Simulation summary

zinc telluride (ZnTe)
functional: PBEsol
volume: 28 A^3/atom
experiment: volume 28.22 Å³/atom (diffraction)

CClF3 in Cmc21, at 2 GPa
functional: HSE06+D3
remark: without LO-TO splitting
ω_max(Γ): 1210 cm-1

ScGaAlN3 in Imm2, P = 2.5 GPa
functional: r2SCAN
calculated energy band gap: 2.1 eV

HgMg4STe4 in R3m
functional: SOGGA
enthalpy of formation: -0.7 eV/atom

Ba2TlSbO6 in I4/m, at 8 GPa
functional: PBEsol
remark: without LO-TO splitting
ω_max(Γ): 735 cm-1

Ru2SiP in P4/mmm
functional: r2SCAN
remark: doubtful
average Fermi velocity: 4.914 10⁵ m/s

B2CSe in I-42d, P = 5 GPa
functional: r2SCAN
lattice parameter a: 4.285 Å
cell parameter along the c axis: 8.377 Å
D_calc: 4.863 g/cm^3
mean distance to the closest neighbouring atom: 1.761 Å
avg. NN distance at the Se site (4 neighbors): 2.075 Å

LaBiAl2O6 in Imm2
functional: r2SCAN
remark: doubtful: the cells may differ in a second way, such as a distortion that only some of them made, so their differences needn't come from the stated change
ε∞ (isotropic average): 4.958

ZrTiNi2Ge4 in P4mm, at 10 GPa
functional: r2SCAN
volume: 14 A^3/atom

Ga3AlNP3 in Pmm2
functional: PET-MAD-S 1.6 (machine-learned potential)
enthalpy of formation: -0.5 eV/atom

SrNi2Cu3 in P6/mmm
functional: PET-OMat-S (machine-learned potential)
arithmetic mean of the Voigt and Reuss shear moduli: 43.74 GPa
Young's modulus E in the Hill approximation: 113.8 GPa
C11: 131.9 GPa
C12: 66.19 GPa
C13: 72.20 GPa
C33: 188.3 GPa

SrPb5Te6 in C2/m
functional: B1WC
volume: 34 A^3/atom

TiNbGe in P4/nmm
functional: HSEsol
calculated energy band gap: 0.0 eV

Cu3Se2 in R32
functional: r2SCAN
electrical resistivity at 300 K: 106 μΩ·cm

CdHg3Te4 in I-42m, shear strain of +6.75% between the [001] and [110] directions
functional: HSE06
calculated Eg^dir: 0.270 eV

Sr2La2O2Te3 in C2/m
functional: MS0
enthalpy of formation: -2.4 eV/atom